| Compound | Space group | Case | Theory | Result | experiment |
|---|---|---|---|---|---|
| monoclinic AgZn2GaS2Se2 | Cm, no. 8 | - | DFT-PBEsol | me* 0.13 m₀ | - |
| LiGeBiSe3 | Cm | - | DFT-PBEsol | heat of formation -0.54 eV per atom | - |
| tetragonal Ti2Ag3 | I4/mmm, no. 139 | - | HSEsol | total magnetic moment per atom 0.45 μB per atom | - |
| tetragonal Ta12Cu3Ni | I4/mmm, no. 139 | - | DFT-PBEsol | average DOS within approximately ±0.4 eV of the Fermi level 0.852 states/eV per atom | - |
| orthorhombic CuTa2O6 (copper(II) tantalate) | Cmmm, no. 65 | - | WC | calculated VBM–CBM gap 0.00 eV | CuTa2O6 (phase not stated): band gap 2.4 eV (approximate) |
| Fr3CuAg2Bi2 | C2/m | C2/m order with 67% unlike pairs | PET-MAD-S 1.6 (machine-learned potential) | average volume per atom 39.2 A^3/atom | - |
| rhombohedral BiN9 | R-3, no. 148 | - | HSE06+D3 | me* 1.50 m₀ | - |
| RaPdCl6 | R-3m | - | DFT-r2SCAN | lattice parameter along the a axis 9.467 Å; c-axis length 8.176 Å; mass per unit volume 4.280 g/cm3; average nearest-neighbor distance ⟨dNN⟩ 2.452 Å | - |
| cubic Au2CuSn | Fm-3m, no. 225 | external pressure of 4 GPa | DFT-PBEsol | average DOS within approximately ±0.2 eV of the Fermi level 0.261 states/eV per atom; mean Fermi velocity ⟨vF⟩ 9.657 10⁵ m/s | - |
| tetragonal Ti5In4Ge | P4/mmm, no. 123 | - | DFT-r2SCAN | heat of formation -0.30 eV per atom | - |
| tetragonal La2CoIr3B4C2 | P4_2/mcm, no. 132 | - | DFT-PBEsol | heat of formation -0.53 eV per atom | - |
| monoclinic PtNiGe2 | Pm, no. 6 | -1.2% (100) biaxial strain | DFT-PBEsol | average DOS within approximately ±0.4 eV of the Fermi level 0.320 states/eV per atom; E(ε) − E(0) 3.212 meV atom⁻¹; mean biaxial stress (tension positive) -2.848 GPa | - |
| monoclinic C10H8As3O6Ta | C2, no. 5 | - | DFT-PBEsol | me* 1.04 m₀ | - |
| SbAlI6 | C2/m | - | HSE06+D3 | me* 1.22 m₀ | - |
| KReBr6 | R-3 | - | DFT-r2SCAN | average DOS within approximately ±0.2 eV of the Fermi level 0.496 states/eV per atom; spin polarization near EF 99.96 %; maximum atom-resolved spin moment 1.792 μ_B | - |
| orthorhombic Ni3S2 (nickel subsulphide) | Cmcm, no. 63 | - | SOGGA | average volume per atom 11.5 A^3/atom | Ni3S2 (R32): volume 13.50 Å³/atom (diffraction) |